Calculated properties

SevenNet-0 (machine-learned potential) run on TiNbSi4 [Amm2, No. 38] (remark: without LO-TO splitting) finished: ω_max(Γ) = 343 1/cm
PBEsol run on 3C-AlN finished: average volume per atom = 10.5 Å³/atom; vs experimental value: AlN (P63mc): volume 10.43 Å³/atom (diffraction)
PBEsol run on KAlSiO4 [P31c, No. 159], (0001)-plane biaxial strain: -3% finished: hole eff. mass (directional harmonic avg.) = 1.824 m_0, ΔE vs. the undeformed cell = 10.79 meV/atom, average in-plane normal stress (+ tensile, − compressive) = -3.939 GPa
PBE+D3(BJ) run on SnWS4 [Cm, No. 8] finished: crystallographic density Dx = 5.953 g/cm3, mean nearest-neighbor separation = 2.439 Å, unit-cell parameter a = 11.62 Å, cell parameter along the b axis = 3.341 Å, c = 6.295 Å, lattice angle β of the conventional cell = 100.6 °
PBEsol run on In2GaAlAs4 [Pmm2, No. 25], (100)-plane biaxial strain: -1.6% finished: average volume per atom = 24.9 Å³/atom
PBEsol run on ordered Hf0.25Zr0.75O2 [Amm2, No. 38], ε = +1.5% along [100], all other strain components zero finished: ΔE vs. the undeformed cell = 2.714 meV/atom, longitudinal stress in uniaxial tension (+) or compression (−) = 5.580 GPa
PET-OMAD-S (machine-learned potential) run on LiLaSnP2 [Pmmm] finished: ΔHf = -0.74 eV per atom
optB88-vdW run on ordered Hg0.5Cd0.5Te [R3m, No. 160], using the PbCdTe2 cell parameters (remark: doubtful: the gap is so narrow that the bands may be inverted) finished: electron effective mass m* = 0.05 m_0
SCC-DFTB (tight binding) run on open-framework Si (Si24) [Cmcm], -2.25% biaxial strain in the (001) plane finished: ΔE vs. the undeformed cell = 14.32 meV/atom, average in-plane normal stress (+ tensile, − compressive) = -4.757 GPa
MACE-MPA-0+D3(BJ) (machine-learned potential) run on HfGeO4 [Cmmm], +3.6% shear strain between [001] and [100] finished: lowest zone-centre optic mode frequency (negative when imaginary) = 120.7 1/cm
MS2 run on ordered Hf0.75Zr0.25O2 [P-4m2, No. 115], (001)-plane biaxial strain: -2.4% finished: electron effective mass m* = 1.04 m_0
SevenNet-l3i5 (machine-learned potential) run on InAl3O6 [R-3], on the lattice of GaAl3O6 finished: elastic stiffness c44 = 87.09 GPa, Poisson's ratio from the Hill-averaged bulk and shear moduli = 0.282, aggregate compressional wave velocity VP = 8.806 km s⁻¹, speed of sound (shear waves, polycrystal) = 4.853 km s⁻¹, Debye temperature from elastic constants = 758.3 K